InGa7As8 in R3m | GGA-PBEsol | lowest optical phonon at the zone centre (negative if imaginary) 28.51 cm⁻¹ | mean lattice thermal conductivity at 300 K 18.41 W/(m K) | lattice thermal conductivity across the c axis at 300 K 20.67 W/(m K) | lattice thermal conductivity along the c axis at 300 K 13.90 W/(m K) | mean lattice thermal conductivity at 300 K with a single isotope of each element 18.64 W/(m K)
ScWV4 in F-43m | HSE12 (remark: doubtful: the average over energy may be far from the value at the Fermi level itself, and can even change the other way) | density of states within about 0.2 eV of the Fermi level 1.310 states/eV per atom
ScMo2B6 in P6/mmm | PET-OMat-S (machine-learned potential) (remark: without LO-TO splitting) | highest zone-center phonon 868 cm⁻¹
MgCd4S2Te3 in R3m | MACE-MPA-0 (machine-learned potential) | lowest optical phonon at the zone centre (negative if imaginary) 21.18 cm⁻¹
TiRuPdGa in I-4m2 | TM | volume 14.3 Å³ per atom
Hf2V3Ag in R-3m | MS0 | density of states within about 0.2 eV of the Fermi level 1.048 states/eV per atom
CsRbAs2F8 in C2 | SevenNet-l3i5+D3(BJ) (machine-learned potential) | formation energy -2.50 eV per atom
Al2C in P6_3/mmc | HSE | volume 13.1 Å³ per atom
cubic double perovskite strontium aluminum niobate | WC (remark: doubtful: it includes the strain energy of another functional's geometry) | formation energy -3.11 eV per atom
NaRhO2 in R3m | r²SCAN | lattice constant a 3.093 Å | lattice constant c 15.98 Å | density 5.939 g/cm³ | mean distance to the nearest neighbour 2.141 Å
Mg6TiO8 in Fm-3m, under uniaxial strain of -1.5% in the [001] direction | SevenNet-0 (machine-learned potential) | volume 10.3 Å³ per atom
bismuth oxyfluoride in R-3m | N12 | volume 15.3 Å³ per atom; vs experiment: BiOF (P4/nmm): volume 14.66 Å³/atom (diffraction)
Y4GaSi3 in Cm | HSE | bulk modulus 88 GPa
CrC in Cmcm, on the lattice of CrB | PBEsol+DMFT | largest lasting moment of a d shell in the paramagnet 0.356 μB | largest instantaneous moment of a d shell 1.903 μB | mass enhancement of the quasiparticles 1.350
HfAuLi2 in F-43m | vdW-DF3-opt2 | lowest optical phonon at the zone centre (negative if imaginary) 121.8 cm⁻¹
LaTiAu2Ga in I-4m2 | r²SCAN | volume 21.3 Å³ per atom
NiO in P3m1 | AM05 | density of states within about 0.2 eV of the Fermi level 0.922 states/eV per atom | spin polarisation near the Fermi level -47.55 % | largest spin moment on one atom 1.389 μB; vs experiment: NiO (rocksalt (cubic), antiferromagnetic, Fm-3m): ordered moment 1.77 μB (for Ni)
MgScHf in I4mm | HSE | volume 23.2 Å³ per atom
platinum diantimonide in Pnnm | HSE | formation energy -0.61 eV per atom; vs experiment: PtSb2 (Pa-3): formation enthalpy -161 kJ/mol, or -0.556 eV per atom (at 298 K, by direct synthesis calorimetry)
SrPtO3 in Imma, +2% biaxial strain in the (100) plane | mBJ | computed smallest direct gap 0.780 eV
In3AlAsSb3 in Amm2 | HSE (remark: without LO-TO splitting) | highest zone-center phonon 318 cm⁻¹
LiSe in P-1 | GGA-PBEsol | lowest optical phonon at the zone centre (negative if imaginary) 110.5 cm⁻¹
HfNbAsP in P-6m2 | rVV10 | computed band gap 0.00 eV
K2Na2OSe in P4mm, under biaxial strain of +1.6% in the (100) plane | mBEEF | volume 23.0 Å³ per atom
RbScTe2 in R-3m, -1% uniaxial strain along [1-100] | r²SCAN | lowest optical phonon at the zone centre (negative if imaginary) 67.35 cm⁻¹ | mean electronic relative permittivity 6.919 | long-wavelength refractive index (mean over directions) 2.630
SnGeO4 in Pmmm | RPA@r2SCAN | formation energy -1.81 eV per atom
Li3Ba2SrP3 in R32 | GGA-PBEsol | volume 23.6 Å³ per atom
ZnGe in C2/m | r²SCAN (remark: doubtful: it relaxed to a cell whose proportions differ from the given one's by over 8%) | density of states within about 0.2 eV of the Fermi level 0.183 states/eV per atom | mean Fermi velocity 9.850 10⁵ m/s | Drude plasma energy (mean over directions) 5.466 eV | resistivity times mean free path, ρλ (mean over directions) 18.76 10⁻¹⁶ Ω m²
Ba2Cu3P in Pmm2 | GGA-PBEsol | formation energy -0.33 eV per atom
SrCu in Cmcm | r²SCAN | lattice constant a 4.456 Å | lattice constant b 11.61 Å | lattice constant c 4.373 Å | density 4.440 g/cm³ | mean distance to the nearest neighbour 2.811 Å
Hf3Pd in P4/mmm | r²SCAN (remark: without LO-TO splitting) | highest zone-center phonon 156 cm⁻¹
Pb3Zr2HfO9 in P3m1 | GGA-PBEsol (remark: without LO-TO splitting) | highest zone-center phonon 776 cm⁻¹